Computed values

| crystal | symmetry | system | theory | remark | result | measured |
|---|---|---|---|---|---|---|
| rhombohedral B2MgO6Zr | R-3 | - | GW (G0W0 from PBEsol) | - | calculated direct band gap 6.905 eV | - |
| In3GaP4 | Cmmm | - | MACE-MPA-0 (machine-learned potential) | - | lowest Γ-point phonon frequency excluding acoustic modes (imaginary reported as negative) 42.99 cm-1 | - |
| cubic Ba2CuO6W | Fm-3m | under +3.6% shear between [110] and [001] | DFT-PBEsol | - | calculated Eg 0.00 eV | - |
| orthorhombic ordered Sc0.25In0.5Ga0.25N | Cmmm | - | DFT (LDA) | - | calculated direct band gap 0.465 eV | - |
| orthorhombic La2O5Ti | Pnma | (010)-plane biaxial strain: +2% | r²SCAN0 | - | calculated Eg 6.17 eV | - |
| cubic ordered PbHf0.5Ti0.5O3 | Fm-3m | +1.2% strain applied along the [110] axis | DFT-r2SCAN | doubtful | harmonic mean of the directional hole effective masses 0.476 mₑ | - |
| CaC2-type yttrium dicarbide | - | - | optB88-vdW | - | lowest Γ-point phonon frequency excluding acoustic modes (imaginary reported as negative) 329.4 cm-1 | - |
| W2CoPtP2 | Pmn21 | -1.5% biaxial strain in the (001) plane, other dimensions held | vdW-DF | - | D(E) averaged from about 0.4 eV below to about 0.4 eV above EF 0.608 states/eV per atom | - |
| trigonal ordered In0.5Ga0.25Al0.25N | P3m1 | - | DFT (LDA) | doubtful: it includes the strain energy of another functional's geometry | heat of formation -0.78 eV atom⁻¹ | - |
| MnFe2Co | P2/m | +2% biaxial strain in the (001) plane, other dimensions held | DFT (LDA) | - | net spin moment 2.00 μB per atom | - |
| hcp elemental silver | - | - | EAM (force field) | - | lowest Γ-point phonon frequency excluding acoustic modes (imaginary reported as negative) 78.33 cm-1 | - |
| tetragonal AuNaO8Re2 | I-4 | - | DFT-PBEsol | - | atomic volume 13.6 Å3/atom | - |
| rhombohedral iron sesquisulfide | R-3c | (0001)-plane biaxial strain: +1.6% | DFT (LDA) | - | calculated Eg 0.00 eV | - |
| orthorhombic AlB7N8 | Cmm2 | - | PBE+D3(BJ) | - | unit-cell parameter a 5.189 Å; b lattice parameter 12.73 Å; lattice parameter c 4.480 Å; ρ_calc 2.410 g/cc; average nearest-neighbor distance 1.471 Å | - |
| HfSiC2 | R3m | - | r²SCAN0 | - | calculated direct band gap 2.984 eV | - |
| half-Heusler CuMgSb | F-43m | +1.5% equibiaxial strain in (001), other strain components zero | AM05 | - | lowest Γ-point phonon frequency excluding acoustic modes (imaginary reported as negative) 159.0 cm-1 | - |
| LiAsSe2 | P4/mmm | - | PET-MAD-S 1.6 (machine-learned potential) | - | atomic volume 19.6 Å3/atom | LiAsSe2 (Cc): volume 21.74 Å³/atom (100 K, diffraction) |
| WMo3S4Se4 | Pm | -3% biaxial strain in the (001) plane | PET-OMAD-S+D3(BJ) (machine-learned potential) | - | atomic volume 16.8 Å3/atom | - |
| trigonal titanium(IV) sulfide | P-3m1 | (0001)-plane biaxial strain: +1.5% | GFN1-xTB (tight binding) | doubtful: it relaxed to a cell whose proportions differ from the given one's by over 8% | atomic volume 17.7 Å3/atom | unstrained TiS2 (P-3m1): volume 19.14 Å³/atom (diffraction) |
| rhombohedral CoFe | R-3m | - | DFT-PBEsol | - | D(E) averaged from about 0.2 eV below to about 0.2 eV above EF 1.389 states/eV per atom; mean carrier speed at the Fermi energy 2.677 10⁵ m/s; electron spin polarization in an energy window around EF -18.40 %; maximum atom-resolved spin moment 2.251 μB | Fe0.5Co0.5 (alloy): ordered moment 2.9 μB (for Fe, neutron diffraction) |
| sinoite (disilicon dinitride oxide) | - | (001)-plane biaxial strain: -1.6% | DFT-PBEsol | - | d_max from O to its first coordination shell 1.627 Å; relative change in the (001) interplanar spacing 0.315 % | - |
| tetragonal AlN2Y | P4/mmm | - | PET-MAD-S 1.6 (machine-learned potential) | - | bulk modulus B0 175 GPa | - |
| trigonal ordered Ti0.5Zr0.5S2 | P-3m1 | +2.4% equibiaxial strain in (0001), other strain components zero | DFT (LDA) | - | E_strained − E_unstrained 11.85 meV/atom; half-trace of the in-plane stress tensor (compression negative) 3.960 GPa | - |
| orthorhombic bismuth(III) phosphate | Cmcm | (010)-plane biaxial strain: +2.25% | DFT-PBEsol | - | E_strained − E_unstrained 7.646 meV/atom; half-trace of the in-plane stress tensor (compression negative) 4.042 GPa | - |
| Mn3FeGe4 | R3 | - | LAK | - | net spin moment 1.21 μB per atom | - |
| hexagonal chromium diboride | P6/mmm | constrained to the MoB2 lattice | DFT-PBEsol | - | net spin moment 0.60 μB per atom | - |
| trigonal ordered AlSe0.75S0.25 | P3m1 | - | DFT (LDA) | - | harmonic mean of the directional hole effective masses 0.425 mₑ; arithmetic mean of the Voigt and Reuss shear moduli 18.69 GPa; E_Hill 46.98 GPa; second-order elastic constant C11 103.2 GPa; second-order elastic constant C12 26.88 GPa | - |
| VSeTe | P-6m2 | P-6m2 order with 30% unlike pairs | DFT (LDA) | - | D(E) averaged from about 0.4 eV below to about 0.4 eV above EF 0.821 states/eV per atom; electron spin polarization in an energy window around EF -10.06 %; maximum atom-resolved spin moment 0.433 μB | - |
| L21 InMnNi2 | - | constrained to the MnCu2In lattice | DFT-PBE | - | bulk modulus B0 92 GPa | - |
| fct iron platinum | - | +1.6% equibiaxial strain in (001), other strain components zero | DFT-r2SCAN | - | net spin moment 1.80 μB per atom | unstrained FePt (P4/mmm): net moment 1.7 μB/atom |
| rhombohedral ordered Ge0.625Si0.375 | R3m | - | DFT-PBEsol | - | atomic volume 21.6 Å3/atom | - |
| WO3 | Pm-3m | - | DFT (LDA) | - | lowest Γ-point phonon frequency excluding acoustic modes (imaginary reported as negative) -263.3 cm-1 | - |